Computed values

HSE06 gives ε-bismuth oxide (under biaxial strain of -3.6% in the (001) plane) a computed smallest direct gap of 2.959 eV. Experiment gives unstrained Bi2O3 (β, tetragonal, P-421c) a band gap of 2.58 eV.
TASK predicts that C11H6ClO3P (P-1) (at 3 GPa) has a computed smallest direct gap of 2.844 eV.
rev-vdW-DF2 gives CH3SiNO (Pnma) (under biaxial strain of -2% in the (001) plane) a computed smallest direct gap of 5.948 eV.
HSE06 gives Au1 Cs1 O1 (I4/mmm) a computed smallest direct gap of 2.481 eV, a shear modulus (Hill average) of 9.32 GPa, a Young's modulus (Hill average) of 24.76 GPa, an elastic constant C11 of 41.85 GPa, an elastic constant C12 of 16.21 GPa and an elastic constant C13 of 14.75 GPa.
r2SCANh predicts that C1 F2 O1 S1 (P21/c) (under biaxial strain of -1.5% in the (010) plane) has a computed smallest direct gap of 4.661 eV.
DD-RSH-CAM gives α-cristobalite SiO2 (P41212) (+1.5% shear strain between [001] and [110]) a computed smallest direct gap of 10.83 eV. As measured, unstrained SiO2 (P42/mnm) has an optical gap of 8.75 eV (single crystal, 290 K, optical absorption threshold).
HSE06 gives Li2BeSiTe4 (P1) (+4.5% biaxial strain in the (001) plane) a computed smallest direct gap of 1.337 eV and a hole mass (harmonic mean over directions) of 0.629 m_e.
HSE06+D3 predicts that Ga2 In4 Se3 Te3 (P3m1) (under 8 GPa pressure) has a computed smallest direct gap of 1.351 eV.
HSE06+D3(BJ) gives CH6F6N3As (R-3m) (under 3 GPa pressure) a computed smallest direct gap of 5.329 eV.
r2SCAN0 predicts that AuAlSnSe4 (I-4) has a computed smallest direct gap of 2.451 eV and a median energy of the optical transitions of 6.252 eV.
LDA gives C7H3F2As (P21/m) a computed smallest direct gap of 2.478 eV.
HSE06+D3 predicts that C20H14S2 (P21/c) (under 2 GPa pressure) has a computed smallest direct gap of 1.622 eV.
HSE06+D3(BJ) gives C18H8N4S2 (C2/m) (under 1 GPa pressure) a computed smallest direct gap of 1.681 eV.
rev-vdW-DF2 gives As2 Ge2 Te5 (P-3m1) (+1.5% strain along [0001], no Poisson relaxation) a computed smallest direct gap of 0.413 eV.
HSEsol gives GeC (P63/mmc) (-2.4% uniaxial strain along [0001]) a computed smallest direct gap of 0.974 eV.
SCAN0 gives As1 Ge2 Mg2 P3 (C2) a computed smallest direct gap of 2.799 eV.
optB86b-vdW predicts that Rb2MgIBr3 (Immm) has a computed smallest direct gap of 3.563 eV.
B1WC predicts that Ge1 S10 Sb6 (R-3m) has a computed smallest direct gap of 0.947 eV.
M08-SO gives C22H24S2 (P-1) (at 1.5 GPa) a computed smallest direct gap of 5.688 eV.
r2SCAN gives Mg1 O4 Sc2 (Cmce) (same cell size and shape as MgLu2O4) a computed smallest direct gap of 3.678 eV.
HSE12 predicts that Cl8 F3 H1 La4 (Imm2) (under 1.5 GPa pressure) has a computed smallest direct gap of 5.925 eV.
HSE06 gives Mg2 S2 Se1 Te1 Zn2 (Pm) (same cell size and shape as Mg2Cd2S2TeSe) a computed smallest direct gap of 1.868 eV and a median energy of the optical transitions of 6.465 eV.
M11 gives orthorhombic-I HfO2 (Pbca) (+4.5% shear strain between [001] and [010]) a computed smallest direct gap of 11.96 eV. Measurements on unstrained HfO2 (phase not stated) find a smallest direct gap of 5.9 eV.
GW (G₀W₀@PBE) gives Ga1 N2 Sc1 (P3m1) (under 3 GPa pressure) a computed smallest direct gap of 3.288 eV.